With r2SCAN, we obtain for monoclinic NiSi<sub>2</sub>Y<sub>2</sub> [C2/m, #12] a volume of 18.9 Å³ per atom.

With r2SCAN, we obtain for Cs2NbOBr5 [P4/nmm] a volume of 34.9 Å³ per atom.

Calculations on FeCrCl2F4 [P42nm] with r²SCAN+U yield a volume of 14.6 Å³ per atom.

Calculations on V7O3 [C2/m] (no spin) with r2SCAN yield a volume of 10.6 Å³ per atom.

With HSE06, we obtain for cubic CoH<sub>6</sub>K<sub>2</sub>Li [Fm-3m, #225] a volume of 11.2 Å³ per atom.

With PBE, we obtain for orthorhombic B<sub>2</sub>CaCo<sub>2</sub> [Fddd, #70] a volume of 12.2 Å³ per atom.

In the lab, Sb2O3 (Fd-3m) shows a volume of 17.10 Å³/atom (diffraction). With r²SCAN+D4, we obtain for rhombohedral Sb<sub>2</sub>O<sub>3</sub> (antimony trioxide) [R3m, #160] a volume of 21.8 Å³ per atom.

With r2SCAN, we obtain for orthorhombic Mg<sub>3</sub>Ni<sub>2</sub>Sc<sub>2</sub> [Cmmm, #65] a volume of 19.1 Å³ per atom.

Experimentally, SrAl2O4 (P21) has a volume of 13.71 Å³/atom (diffraction). Calculations on monoclinic SrAl<sub>2</sub>O<sub>4</sub> (strontium aluminate) [Pc, #7] with r2SCAN yield a volume of 15.1 Å³ per atom.

Calculations on hexagonal BeHfNi [P-62m, #189] with r2SCAN yield a volume of 13.1 Å³ per atom.

With r2SCAN, we obtain for LiOsO2(OH)2 [Fdd2] a volume of 8.2 Å³ per atom.

In the lab, CsCrCl3 (P63mc) shows a volume of 28.38 Å³/atom (diffraction). Calculations on monoclinic CsCrCl<sub>3</sub> (cesium chromium trichloride) [C2/c, #15] with r2SCAN yield a volume of 28.5 Å³ per atom.